Computed values

According to HSE06, Mg2CdSe2Te [Cmc2_1, #36] has a volume of 29.2 Å³/atom. According to PBEsol, BaSrCuAsO [Pm, #6] (Pm configuration, 64% heteroatomic pairs) has a volume of 22.3 Å³/atom. At the SevenNet-l3i5 (machine-learned potential) level, La2NiO4 [I4/mmm] (+3% uniaxial strain along [001]) (remark: not the ground state) shows a volume of 13.9 Å³/atom. Experiment gives unstrained La2NiO4 (I4/mmm) a volume of 13.61 Å³/atom (diffraction). At the r2SCAN level, Ca3Hg2AsP3 [Cm] shows a volume of 22.7 Å³/atom. According to r²SCAN+rVV10, Ni3CuSn3 [Cm, #8] has a volume of 16.1 Å³/atom. At the r2SCAN level, LuBiO2 [R-3m, #166] shows a volume of 17.6 Å³/atom. According to HSE06, AuSi4Sb2 [C2/m, #12] has a volume of 21.4 Å³/atom. At the r2SCAN level, UCoGe [P6_3/mmc, #194] (remark: doubtful) shows a volume of 16.6 Å³/atom.